the (010) ordered W0.5Mo0.5GeSi surface [Amm2] (7.0 Å thick film) was studied in r2SCAN+SOC (remark: doubtful: it includes the strain energy of another functional's geometry), where its surface energy equals 2.03 J/m².

A neutral vacancy on the oxygen sublattice (V_O) in layered LiCoO2 [R-3m] (simulation box of 28 atoms) was studied in DFT-PBEsol, where its mean outward shift of the defect site's first shell of neighbours equals 0.017 Å and its largest shift of a host atom equals 0.097 Å.

Silicon-site indium (In_Si) (site 1 of 2) in HfSnSi2O8 [I-4m2] (12.5% In-doped) was studied in DFT-PBEsol (remark: doubtful: the moment doesn't fit the electron count, so bands are partly filled on this k-mesh), where its theoretical widest gap near the Fermi level equals 2.525 eV and its theoretical gap between filled and empty levels equals 0.000 eV.

O substituting for C in Zr3CN [R3c] (1 in 6) was studied in DFT-PBE, where its substitution energy equals -3.84 eV.

A neutral vacancy on the titanium sublattice (V_Ti) in 1T-TiSe2 (simulation box of 27 atoms) was studied in PBE+D3(BJ), where its density of states within about 0.4 eV of the Fermi level equals 0.427 states/eV per atom.

Within MACE-MPA-0+D3(BJ) (machine-learned potential), a neutral vacancy on the zirconium sublattice (V_Zr) (site 1 of 2) in ordered Hf0.25Zr0.75O2 [P-42m] (24 atoms per supercell, pure elements as reference) is found to have a formation energy of 15.96 eV.

A neutral iridium antisite on the lanthanum site (Ir_La) in LaIrSi3 [I4mm] (25 atoms per supercell, pure elements as reference) was studied in DFT (r2SCAN), where its formation energy equals 4.43 eV.

Within DFT (LDA), a neutral germanium antisite on the selenium site (Ge_Se) (next to 3 Ge and 3 Se) in GeSb2Se4 [R-3m] (simulation box of 28 atoms) is found to have a density of states within about 0.4 eV of the Fermi level of 0.377 states/eV per atom.

Within DFT (LDA), a sheet of 2H-WS2 [P63/mmc] (3 layers) is found to have an ionization potential of 5.26 eV. When WS2 (R3m) is measured, the ionisation energy is 5.74 eV (film, 1 layer).

Sb7AsS12 [Pm] was studied in PBE+D3(BJ), where its formation energy equals -0.36 eV per atom.

Within PBE+D3(BJ), the (110) ordered Rb0.5K0.5Br0.5I0.5 surface [P4/mmm] (14.1 Å thick film) is found to have an electron affinity of 1.66 eV.

the (010) orthorhombic NiGe surface (5.1 Å thick film) was studied in PW91, where its work function equals 4.51 eV.

Within r2SCAN+D3(BJ), SiO2 [P6222] is found to have a mean electron effective mass of 0.53 electron masses. Experiment gives SiO2 (amorphous) an electron mass of 0.5 m_e (film, tunnelling effective mass, thermally grown thin oxide, Fowler-Nordheim tunnelling).

The (10-10) surface of α-Ta2C [P-3m1] (13.4 Å film) was studied in optB86b-vdW, where its density of states within about 0.2 eV of the Fermi level equals 0.658 states/eV per atom.

the (11-20) LaYO3 surface [P3m1] (5.7 Å thick film) was studied in HSE06@PBE, where its electron affinity equals 1.14 eV.

Within DFT (LDA), the (10-10) ordered PbS0.75Se0.25 surface [R-3m] (6.1 Å thick film) is found to have an electron affinity of 4.45 eV.

Within r2SCAN+D3(BJ), a 2D slab of WSSe [P-3m1] (4-layer slab) is found to have a mean distance to the nearest neighbour of 2.450 Å, a height between the outermost atoms of 22.32 Å and a mean spacing of the layers of 6.344 Å.

Hf3VN4 [C2/m] was studied in DFT-PBEsol, where its volume equals 10.6 Å³ per atom.

Ta6SnPb [Pm-3] was studied in WC (remark: doubtful: it includes the strain energy of another functional's geometry), where its formation energy equals 0.09 eV per atom.

Within DFT-PBE, the (010) HfNbO4 surface [Pmmn] (7.2 Å thick film) is found to have a surface energy of 0.65 J/m².

Silicon-site boron (B_Si) in beta-Si3N4 [P63/m] (site fraction 1/12) was studied in DFT-PBEsol, where its lattice constant a equals 7.570 Å, its lattice constant c equals 2.883 Å, its mean distance from the doped site to its 4 nearest neighbours equals 1.606 Å and its change in volume per atom equals -2.495 %.

The (110) surface of RuCoGa2 [P4/mmm] (8.2 Å film) was studied in DFT-PBE (remark: doubtful: it includes the strain energy of another functional's geometry), where its surface energy equals 1.45 J/m².

ordered Sn0.5Ge0.5Se0.5Te0.5 [Cm] was studied in DFT-PBEsol, where its lowest optical phonon at the zone centre (negative if imaginary) equals 16.02 cm⁻¹.

Within DFT-PBEsol, ordered W0.5Mo0.5N [P3m1] is found to have a shear modulus (Hill average) of 77.33 GPa, a Young's modulus (Hill average) of 213.8 GPa, an elastic constant C11 of 374.8 GPa, an elastic constant C12 of 208.4 GPa, an elastic constant C13 of 250.7 GPa and an elastic constant C33 of 678.1 GPa.

In2NP [R3m] was studied in DFT-PBE, where its lattice constant a equals 3.875 Å and its lattice constant c equals 38.52 Å.

Ga3Al2InN6 [P31m] was studied in DFT-PBEsol, where its density equals 5.494 g/cm³, its mean distance to the nearest neighbour equals 1.931 Å, its lattice constant a equals 5.569 Å, its lattice constant c equals 5.199 Å, its mean distance from Al to its 4 nearest neighbours equals 1.886 Å and its mean distance from In to its 4 nearest neighbours equals 2.147 Å.

the (11-20) ordered Cd0.5Zn0.5S surface [P3m1] (7.9 Å thick film) was studied in RPBE, where its theoretical band gap equals 2.34 eV.

the (110) B3 ZnO surface (9.7 Å thick film) was studied in DFT-PBEsol, where its electron affinity equals 4.90 eV. In the lab, ZnO (P63mc) shows an electron affinity of 4.2 eV (approximate).

Within DFT-PBE, the (11-20) Sn3SeTe2 surface [P-3m1] (6.7 Å thick film) is found to have a work function of 4.18 eV.

V substituting for Nb in NbSi2 [P3112] (1 in 9) was studied in PET-OMAD-S (machine-learned potential), where its substitution energy equals 0.41 eV.

the (110) Ni3Cu2 surface [I4/mmm] (7.0 Å thick film) was studied in DFT-PBEsol, where its density of states within about 0.2 eV of the Fermi level equals 1.406 states/eV per atom, its spin polarisation near the Fermi level equals -64.23 % and its largest spin moment on one atom equals 0.640 μB.

YScTaNbO8 [P2] was studied in DFT-PBE (remark: doubtful), where its mean electron effective mass equals 2.62 electron masses.